We ran DFT-PBEsol on TaNb3As2Bi2 [No. 25] (+4.5% strain along [001], no Poisson relaxation) and found that its mean distance to the nearest neighbour is 2.722 Å, its shortest distance from Nb to its first shell of neighbours is 2.663 Å and its longest distance from Nb to its first shell of neighbours is 2.915 Å. In the lab, CoFe (Pm-3m) shows a volume of 11.66 Å³/atom (diffraction). We ran MEAM (force field) on CoFe [No. 187] and found that its volume is 11.4 Å³/atom. We ran PET-OMAD-S+D3(BJ) (machine-learned potential) on MgZnSe2 [P3m1] (+0.8% biaxial strain in the (0001) plane) and found that its lowest optical phonon at the zone centre (negative if imaginary) is 43.09 cm⁻¹. When Pb3SnF10 [No. 47] is calculated with DFT (LDA), the hole mass (harmonic mean over directions) is 1.574 m_e. In the lab, unstrained CsO4Cl (F-43m) shows a volume of 21.01 Å³/atom (diffraction). We ran DFT-PBE on cubic CsO4Cl (-0.5% uniaxial deformation along [110]) and found that its volume is 22.0 Å³/atom. When Ge2Pb3C3Sn2 [P3m1] is calculated with MACE-MPA-0 (machine-learned potential), the bulk modulus is 61 GPa. We ran DFT-PBEsol on BiScAl2O6 [P21/c] (on the lattice of LuScAl2O6) and found that its hole mass (harmonic mean over directions) is 1.033 m_e. We ran DFT (LDA) on HfTiO4 [No. 115] (P = 9 GPa) (remark: doubtful) and found that its hole mass (harmonic mean over directions) is 1.355 m_e. When Mg3Cd2Zn3O8 [P3m1] is calculated with PBE+D3 (remark: doubtful: it includes the strain energy of another functional's geometry), the formation energy is -1.80 eV/atom. When C15 NaPt2 [No. 227] (P = 2.5 GPa) is calculated with revPBE, the density of states within about 0.2 eV of the Fermi level is 0.370 states/eV per atom. When a free-standing 2D crystal of Ta2NiS5 is calculated with DFT-PBEsol, the work function is 5.50 eV. As measured, LaTiO3 (Pnma) has a volume of 12.52 Å³/atom (diffraction). We ran DFT (LDA) on orthorhombic LaTiO3 [No. 62] and found that its volume is 11.7 Å³/atom.